DFT results

[HSE] Al₄InPSb₄ (No. 82): formation energy = -0.3 eV/atom
[evGW@r2SCAN] delafossite CuScO2 (R-3m): calculated band gap = 4.2 eV; vs experiment: optical gap = 3.88 eV (3-layer polytype, powder, UV-vis absorption spectra)
[r2SCAN+D3(BJ)-ATM] C₁₂H₄F₄Cl₂Se₂ (No. 2) (remark: doubtful): mean electron effective mass = 4.98 m_e
[r²SCAN] AlV₅C₂ (No. 71): density of states within about 0.2 eV of the Fermi level = 0.484 states/eV per atom
[GGA-PBEsol] YGaO3 (Pm-3m), on the lattice of LaGaO3: calculated band gap = 2.6 eV
[BEEF-vdW] SrAuAl2Ge (I4mm): formation energy = -0.5 eV/atom
[SevenNet-0 (machine-learned potential)] AlCd₃Pt₄ (No. 139): shear modulus (Hill average) = 15.95 GPa, Young's modulus (Hill average) = 46.21 GPa, elastic constant C11 = 168.5 GPa, elastic constant C12 = 136.6 GPa, elastic constant C13 = 163.6 GPa, elastic constant C33 = 185.6 GPa
[GGA-PBEsol] In₇Te₁₀ (No. 155), 6 GPa: mean electron effective mass = 0.33 m_e
[rev-vdW-DF2] AlSe, 2D form, +1% equibiaxial in-plane strain: ionization energy = 6.1 eV
[GGA-PBEsol] Y2FeCoGe4 (C2), +2.25% biaxial strain in the (001) plane: volume = 18 Å³/atom
[rev-vdW-DF2] Ir₃FeZr₄ (No. 139) (remark: doubtful: it includes the strain energy of another functional's geometry): formation energy = -0.7 eV/atom
[RPA@PBEsol] NiCoFe₂ (No. 139) (remark: doubtful: it includes the strain energy of another functional's geometry): formation energy = 0.0 eV/atom